Calculated properties

When Bi3WO7 in C2, No. 5 is calculated with r²SCAN, the density is 9.41 g/cm3, the ΔE vs. competing phases is 119 meV/atom and the cohesive energy per atom is 4.74 eV per atom.
When Fe2Al3 in I4/mmm, No. 139 is calculated with OFR2, the enthalpy of formation is -0.30 eV per atom.
When LiCu2Si in Fm-3m, No. 225 (compare: mixture) is calculated with PBEsol against the same mixture relaxed again, the PBEsol energy relative to the mixture of competing phases is -6 meV/atom.
When Zn8Ge8Sb15As in C2 is calculated with HSE06, the enthalpy of formation is -0.07 eV per atom.
When Sc2Zr5O13 in R3, No. 146 is calculated with HSE06, the calculated lowest direct bandgap is 5.56 eV and the calculated band-gap energy (incl. SOC) is 5.45 eV.
We ran r²SCAN on MnFe4Al in P-1, No. 2 and found that its mean atomic volume is 12.4 Å^3/atom.
When Nb5CuSn3 in P6_3/mcm, No. 193 is calculated with r2SCAN+rVV10, the enthalpy of formation is -0.21 eV per atom.
When β-Ga2O3 in C2/m, No. 12 is calculated with G₀W₀@r2SCAN, before the exciton, the calculated E_g (G0W0, no excitonic correction) is 4.83 eV.
When V2O5 in P-3m1, No. 164 is calculated with r2SCAN+U, the mean atomic volume is 19.2 Å^3/atom. As measured, V2O5 (Pmmn) has a volume of 12.91 Å³/atom (diffraction).
We ran the study of a defect (r2SCAN, against HSE06's band edges) on Cl_i in Ag3Sn2Ge3P6 in I-43m, No. 217 and found that its defect formation enthalpy at mid-gap E_F under the growth conditions most favourable to the defect is 1.92 eV and its midgap interstitial formation energy E_form relative to the elemental phase is 0.26 eV.
We ran GGA-PBEsol on a V6Si5(1 7 0) slab in Ibam, No. 72 and found that its surface energy is 2.61 J m⁻².
When H_i in Bi4As2Se3 in P-3m1, No. 164 is calculated with r2SCAN+rVV10, against HSE06's band edges, the ΔE_form(H_i, q = +1) at the VBM is 0.77 eV.